Calculated properties

Q: What does DFT (PBE) give for BaZn2P2 (I4/mmm)?
A: The atomic volume is 21.5 Å3/atom.
When it is measured, the volume is 21.37 Å³/atom (diffraction).

Q: What does PBE0 give for chalcopyrite TlAgSe2 (#122)?
A: The atomic volume is 29.3 Å3/atom.
When TlAgSe2 (P-31m) is measured, the volume is 28.01 Å³/atom (diffraction).

Task: estimate the r2SCAN+rVV10 result for Cs1 In1 Sb2 (#12).
Answer: calculated VBM–CBM gap 0.09 eV

Task: estimate the DFT (r2SCAN) result for Al1 B1 Cu2 S4 (#7).
Answer: formation energy -0.70 eV/atom

Q: What does DFT (r2SCAN) give for B1 Co6 Mn6 P5 (#6)?
A: The formation energy is -0.58 eV/atom.

Task: estimate the DFT (PBE) result for LiFeCrF6 (P42nm).
Answer: site magnetic moment (max.) 3.42 μ_B, magnetisation μ0M 0.11 T and ferromagnetic stabilization energy relative to the lowest competing magnetic order -37 meV per magnetic atom

Q: What does r2SCAN+rVV10 give for KTiVO5 (P21/c)?
A: The bulk modulus B is 40 GPa.

Q: What does DFT (r2SCAN) give for sodium aluminate (NaAlO2) (#227)?
A: The formation energy is -2.70 eV/atom.
As measured, NaAlO2 (Pna21) has a formation enthalpy of -1133.1 kJ/mol (298 K).

Q: What does DFT (r2SCAN) give for K2P4O11 (C2)?
A: The formation energy is -2.31 eV/atom.

Task: estimate the r2SCAN+U result for Na1 Nd1 O4 V1 (#113) (remark: 4f moments left out).
Answer: site magnetic moment (max.) 0.69 μ_B, magnetisation μ0M 0.00 T and ferromagnetic stabilization energy relative to the lowest competing magnetic order -53.5 meV per magnetic atom

Task: estimate the DFT (r2SCAN) result for Gd1 Ni1 P1 (#187).
Answer: bulk modulus B 128 GPa

Q: What does DFT (r2SCAN) give for Ag5 K4 O10 (#10)?
A: The formation energy is -0.63 eV/atom.

Task: estimate the r2SCAN0 result for Cs2 F3 Li1 (#63).
Answer: magnetic moment per atom 0.00 μB/atom

Task: estimate the DFT (r2SCAN) result for Hf2 O6 Sn1 (#29).
Answer: magnetic moment per atom 0.00 μB/atom

Q: What does hybrid DFT (HSE06) give for S3 Sn1 Zr1 (#62)?
A: The calculated min. direct gap is 1.52 eV.
As measured, it has a band gap of 1.21 eV (powder, optical measurement).

Task: estimate the DFT (r2SCAN) result for La1 Pd2 Pt3 (#191).
Answer: formation energy -0.78 eV/atom

Task: estimate the DFT (r2SCAN) result for La3SbTe3 (C2).
Answer: calculated density 6.66 g/cm^3, energy relative to competing phases -7 meV per atom and cohesive energy (E_coh) 4.81 eV/atom

Task: estimate the DFT (r2SCAN) result for B2 Cr1 Ge1 Mo4 (#140).
Answer: atomic volume 12.4 Å3/atom

Task: estimate the DFT (r2SCAN) result for Cl1 Fe1 H1 O1 (#82).
Answer: atomic volume 14.4 Å3/atom

Q: What does DFT (r2SCAN) give for CuAu-ordered InAlAs2 (P-4m2)?
A: The calculated density is 4.75 g/cm^3, the energy relative to competing phases is 14 meV per atom and the cohesive energy (E_coh) is 3.43 eV/atom.

Q: What does r2SCAN+rVV10 give for Ag2 Cl6 Hf1 (#163)?
A: The atomic volume is 24.3 Å3/atom.

Q: What does r2SCAN+U+rVV10 give for Br6 Mn1 Mo1 Rb2 (#13)?
A: The magnetic moment per atom is 0.00 μB/atom.

Task: estimate the hybrid DFT (HSE06) result for As1 Ba1 O4 Rb1 (#12).
Answer: calculated min. direct gap 5.88 eV, calculated density 4.91 g/cm^3 and energy relative to competing phases 54 meV per atom

Q: What does DD-r2SCANH with spin-orbit coupling give for CaHfF6 (Fm-3m)?
A: The calculated VBM–CBM gap is 13.72 eV.